r2SCAN gives Bi7Zn16AlV8O48 in P1 a net magnetic moment of 0.00 μB per atom.

HSE06 predicts that As4CdIn4Se in R3m has a complexity factor of the holes in HSE06 of 1.6, a hole mass in HSE06, in the lightest direction of 0.20 mₑ, a hole mass in HSE06, in the heaviest direction of 7.76 mₑ, a least vertical distance from the holes' band to the next, near its edge, in HSE06 of 0.13 eV, an assured complexity factor of the holes in HSE06 of 1.6 and an assured density-of-states mass of the holes in HSE06 of 0.41 mₑ.

PBEsol gives a (11-20)-oriented surface of AcCaIn in P63/mmc a work function of 3.23 eV.

HSE06 gives Al48Ge11O96Zr in C2/m a calculated band gap with spin-orbit coupling of 5.76 eV.

r²SCAN+rVV10 gives CeSbTe in Pnma a net magnetic moment of 0.00 μB per atom.

PBEsol gives BaMg4Si3 in P4/mmm a volume of 22.4 Å³ per atom. Experiment gives it a volume of 22.90 Å³/atom (293 K, diffraction).

r²SCAN+rVV10 gives BiSr2 in I4/mmm a volume of 38.7 Å³ per atom. In experiments on it, the volume is 36.98 Å³/atom (diffraction).

r²SCAN+rVV10 predicts that Ni2MnSe3 in P21/m has a density of 6.00 g/cm³, an energy above competing phases of 110 meV/atom, a cohesive energy of 4.00 eV/atom and a states at Fermi level of 0.53 per eV per atom.

r²SCAN+rVV10 predicts that AgNaTe in Pnma has a bulk modulus of 40 GPa.

r²SCAN+rVV10 gives a (01-18)-oriented surface of Hg2In2Te in R-3m a surface energy of 0.49 J/m².

G0W0 with spin-orbit coupling predicts that ordered Cd0.5Zn0.5S in P-4m2 has a calculated band gap of 2.85 eV.

the study of a defect (r²SCAN, against HSE06's band edges, with one trapped carrier's self-interaction removed) gives N_O in AgHgO4P in Fdd2 a defect's formation energy in mid-gap, under the growth that favours it of 3.84 eV.

r²SCAN+rVV10 gives a (100)-oriented surface of AsPtSe in Pbcn a semilocal electron affinity of 4.36 eV and a semilocal ionisation energy of 5.49 eV.

HSE06 gives ordered Mg0.4Cd0.6Se in Cmc21 a calculated band gap of 2.41 eV.

r2SCAN predicts that As3Ba2Cu6 in P-62m has a calculated band gap of 0.00 eV.

r2SCAN gives Va_O⁰ in Ba2O7Ta2 in Cmcm (O-rich) a formation energy of 5.91 eV.